DFT results

| Compound | Space group | Case | Functional | Cell volume per atom [Å³ per atom] | measured |
|---|---|---|---|---|---|
| YCoNiB2 | I-4m2 | - | AM05 | 11.2 | - |
| Ga2Al5P4Sb3 | R3m, #160 | +3% biaxial strain parallel to (11-20) | PBE0+SOC | 25.0 | - |
| TaTiGe | I4/mmm, #139 | - | r2SCAN | 16.2 | - |
| FeCu4S4 | I-42m, #121 | - | PET-OMat-S (machine-learned potential) | 16.7 | - |
| Mg2LaYPd2Si4 | C222 | - | HSE06 | 18.5 | - |
| Na2Al2SSe3 | C2, #5 | - | PBEsol | 24.8 | - |
| LaYS2 | R-3m | - | PBEsol | 22.3 | - |
| BaCaAu2 | P4/mmm, #123 | - | MS-B86bl | 28.1 | - |
| CdZn3Se3Te | Cm, #8 | +1.5% uniaxial deformation along [001] | Stillinger-Weber (force field) | 25.5 | - |
| YAuCuIn | Imm2 | - | r2SCAN | 19.6 | - |
| MgZn3Si2O8 | Cm | - | PBEsol | 8.9 | - |
| wurtzite SiC | - | +0.75% biaxial strain parallel to (11-20) | GFN1-xTB (tight binding) | 11.4 | unstrained SiC (P63mc): volume 10.34 Å³/atom (diffraction) |
| Ti2NbGe6 | C222 | - | AM05 | 15.6 | - |
| Sc2Al2AsS3 | Imm2 | - | HSE06 | 18.4 | - |
| HfTiAu | P4/nmm, #129 | - | r2SCAN+SOC | 18.5 | - |
| CaCO3 | R32, #155 | - | PET-OMat-S (machine-learned potential) | 12.9 | CaCO3 (R-3c): volume 12.25 Å³/atom (diffraction) |
| In3BNP3 | Cm, #8 | - | PBEsol | 19.2 | - |
| In4P2AsSb | P3m1, #156 | - | AM05 | 28.4 | - |
| MgZnS2 | I-42d, #122 | - | LDA+U | 20.3 | - |
| D019 MoCo3 | - | - | EAM (force field) | 12.2 | volume 11.69 Å³/atom (diffraction) |
| Au3Cu5 | Cmmm, #65 | -1.2% biaxial strain parallel to (001) | HISS+SOC | 13.9 | - |
| SiGeO4 | Cc | +0.8% biaxial strain in the (001) plane | r2SCAN | 15.7 | - |
| LiCa2SbO | P4/mmm | - | PBEsol+D3 | 19.0 | - |
| Al4N3P | P3m1, #156 | P = 3 GPa | HSE06 | 12.2 | - |